Compound  Space group  Case  Functional  Remark  Result  lab value
Ca₆ZnCoTi₂O₁₂  R32  -  rigid-ion Morse (force field)  -  min. optical phonon freq. at Γ (imag. as negative) 105.4 1/cm  -
CuIn2  Amm2  at 1.5 GPa  DFT (PBEsol)  -  a-axis lattice constant 4.205 Å; b 3.021 Å; length of lattice vector c 19.61 Å; density 7.816 g/cm^3; nearest-neighbor distance averaged over all atoms 2.719 Å  -
Fe₄PtNi₃  I4/mmm  -  EAM (force field)  -  isotropic shear modulus μ (Hill approximation) 49.79 GPa; VRH Young's modulus 135.3 GPa; elastic tensor component C11 271.9 GPa; elastic tensor component C12 57.79 GPa; elastic tensor component C13 145.0 GPa; elastic tensor component C33 194.9 GPa  -
Zn₂SnGeO₆  R3  +1.5% biaxial (0001) strain at constant perpendicular cell length  r2SCAN meta-GGA  -  electron effective mass m* 0.20 m₀  -
B1 NaCl  -  uniaxial ε_[111] = +3%, ε⊥ = 0  PET-OMat-S (machine-learned potential)  -  strain-induced change in total energy 2.476 meV/atom; uniaxial stress (+ tensile, − compressive) 1.112 GPa  -
Na₄RuIrO₆  C2  uniaxial ε_[100] = +1.5%, ε⊥ = 0  DFT (PBEsol)  -  maximum site-projected spin moment 1.499 μ_B; strain-induced change in total energy 1.332 meV/atom; uniaxial stress (+ tensile, − compressive) 2.907 GPa  -
CaMg₂Bi₂  P3̄m1  -  WC  -  computed Eg (direct) 0.567 eV  -
wurtzite ZnS  P63mc  -  PBE+D3(BJ)  -  computed band-gap energy 2.24 eV  band gap = 3.91 eV (2H, 2 K, gap at Gamma)
CdZnSSe  Pmm2  +2.25% biaxial (100) strain at constant perpendicular cell length  DFT (PBEsol)  -  strain-induced change in total energy 9.721 meV/atom; mean in-plane stress (negative in compression) 3.045 GPa  -
Ca₂WN₂  C2/m  +3% isotropic strain within the (100) plane  DFT-LDA  -  electronic density of states near the Fermi level (within about 0.2 eV) 0.425 states/eV per atom  -
Ti6BC3  Amm2  -  DFT (PBEsol)  -  electronic density of states near the Fermi level (within about 0.2 eV) 0.782 states/eV per atom  -
HgCo5O6  P3m1  at 8 GPa  r2SCAN meta-GGA  -  electronic density of states near the Fermi level (within about 0.4 eV) 0.388 states/eV per atom; spin polarization P close to the Fermi level -52.21 %; maximum site-projected spin moment 2.618 μ_B  -
Ge3N4  P31c  -  SevenNet-l3i5 (machine-learned potential)  without LO-TO splitting  highest optical phonon frequency at Γ 841 1/cm  Ge3N4 (Fd-3m): highest zone-centre phonon = 856 cm⁻¹ (powder, Raman spectroscopy)
Sr₂TiMoO₆  I4/m  ε_[100] = -1.5%, uniaxial  CHGNet 0.3.0 (machine-learned potential)  -  cell volume per atom 12.8 A^3/atom  -
Pb₃SnTi₂O₉  P4/mmm  -  r2SCAN meta-GGA  -  computed Eg (direct) 2.123 eV  -
TiW  P4/mmm  -  r2SCAN meta-GGA  doubtful  magnetic moment 0.37 μ_B/atom  -
Mo₃SnS₈  Pmm2  -  DFT (PBE)  -  computed band-gap energy 0.00 eV  -
NaLiNi₂O₄  C2/m  -  DFT (PBE)  -  a-axis lattice constant 10.06 Å; b 2.835 Å; density 4.613 g/cm^3; nearest-neighbor distance averaged over all atoms 1.987 Å; lattice angle β of the conventional cell 97.41 deg; minimum first-shell coordination distance d_min of Li 2.182 Å  -
Hf₂NbMoN₄  P3m1  +0.8% isotropic strain within the (0001) plane  r2SCAN meta-GGA  -  electronic density of states near the Fermi level (within about 0.2 eV) 0.507 states/eV per atom  -
CoRuAl₂  Fm3̄m  -  MACE-MPA-0 (machine-learned potential)  -  heat of formation -0.65 eV/atom  -
Ba₂TiWO₆  P4/mmm  -  SevenNet-l3i5 (machine-learned potential)  -  compression modulus 156 GPa  -
MgGaAlO₄  Imma  ε_[100] = -1.6%, uniaxial  PBE+D4  -  electron effective mass m* 0.33 m₀  -
Ge₃C  Pmn2₁  -  PET-OMAD-S (machine-learned potential)  without LO-TO splitting  highest optical phonon frequency at Γ 620 1/cm  -
Hf3Sn2Se6Te4  P3m1  -  vdW-DF  doubtful: it includes the strain energy of another functional's geometry  heat of formation -0.73 eV/atom  -